Simulation summary

## spinel CoCr2O4 (space group Fd-3m)
revTPSS results
volume per atom: 10.3 Å³ per atom
measured: volume 10.34 Å³/atom (diffraction)

## orthorhombic Ni3La4O10 (space group Cmce, orthorhombic)
r²SCAN results
binding energy per atom relative to free atoms: 6.11 eV/atom